First-principles data

C11H15CuCl2N2O2 (P1) / DFT (LDA) (remark: doubtful) / effective mass of electrons: 5.69 m_e
AgSnSb (P3m1), +1% biaxial strain in the (0001) plane / vdW-DF-C09 (remark: doubtful: it relaxed to a cell whose proportions differ from the given one's by over 8%) / cell volume per atom: 25.0 Å3/atom
C2H6Zn (P21/c), under an applied pressure of 6 GPa / rVV10 / cell volume per atom: 7.4 Å3/atom
Rh2ScYTe2 (P-4m2) / DFT (PBEsol) (remark: without LO-TO splitting) / highest optical phonon frequency at Γ: 229 1/cm
C2H9N5O7 (P-1) / rVV10 / E_f: -0.31 eV/atom
W2SSe3 (P3m1) / rev-vdW-DF2 / relative energy E_rel (reference: Imm2 ordering): 3.455 meV/atom
NiInNa2F8 (P2/m) / r2SCAN+rVV10 / largest local spin magnetic moment μ_spin: 0.908 μB
Y2Se3 (P-3m1), shear strain of +0.75% between the [1-100] and [0001] directions / hybrid DFT (HSE06) (remark: doubtful) / effective mass of electrons: 0.37 m_e
Ru6Pd (R-3m) / r2SCAN+rVV10 / cell volume per atom: 13.6 Å3/atom
Os2PO5 (I41/amd), -1% uniaxial strain parallel to [001] / TASK / N(E) within ~0.4 eV of E_F: 0.093 states/eV per atom
Ni7Mo (Fm-3m) / PBEsol+DMFT / highest long-lived on-site d-electron moment in the paramagnetic (PM) phase: 0.422 μB / largest unscreened (instantaneous) d-shell local moment: 1.797 μB / mass enhancement m*/m: 1.810
C24H15F6O8PSe8 (P-1) / rVV10 / calculated band-gap energy: 0.00 eV
WTiSeS3, sheet / r2SCAN+rVV10 / N(E) within ~0.2 eV of E_F: 0.464 states/eV per atom
ZrHfC2 (P4/mmm) / DFT (r2SCAN) / cell parameter a: 3.304 Å / unit-cell edge length c: 4.673 Å / ρ_calc: 9.558 g/cc / average distance from each atom to its closest neighbor: 2.337 Å
Al6P3AsSb2 (P3m1), constrained to the Ga6P3AsSb2 lattice / r2SCANh / calculated band-gap energy: 0.99 eV
CeSF (P63/mmc) / PET-OMat-S (machine-learned potential) / cell volume per atom: 19.0 Å3/atom; vs experiment: CeSF (P4/nmm): volume = 18.45 Å³/atom (diffraction)